BiAg3Te4 [C2/m] by PET-OMAD-S (machine-learned potential) => average volume per atom 26.1 Å³ per atom
CaSiO3 [Cmcm] by GGA-PBEsol => average volume per atom 9.3 Å³ per atom [experiment: CaSiO3 (P-1): volume 13.26 Å³/atom (diffraction)]
Cd3Pb2S3Te2 [R3m] by LDA => average volume per atom 30.8 Å³ per atom
FeN [I4/mmm] by GGA-PBEsol => average volume per atom 8.0 Å³ per atom [experiment: FeN (F-43m): volume 9.99 Å³/atom (diffraction)]
Ba2CN2Cl2 [C2/m] by LDA => average volume per atom 22.9 Å³ per atom
Al2GeO5 [Cmcm] by r²SCAN => average volume per atom 9.9 Å³ per atom
ordered HgS0.4Te0.6 [I-4m2] by LDA => average volume per atom 29.9 Å³ per atom
Zn6S5Se [C222] by r²SCAN => average volume per atom 20.1 Å³ per atom